Calculated properties

We ran DFT-r2SCAN on LiCu<sub>2</sub>F<sub>6</sub> (C2, #5) and found that its average volume per atom is 10.1 Å³/atom.

We ran DFT-r2SCAN on V2MoSi6 (C222) and found that its average volume per atom is 12.8 Å³/atom.

When EuGeSbO<sub>6</sub> (P312, #149) is calculated with DFT-r2SCAN, the average volume per atom is 12.6 Å³/atom.

As measured, La2O(CN2)2 (C2/c) has a volume of 13.86 Å³/atom (diffraction). When La<sub>2</sub>O(CN<sub>2</sub>)<sub>2</sub> (C2/c, #15) is calculated with DFT-r2SCAN, the average volume per atom is 13.9 Å³/atom.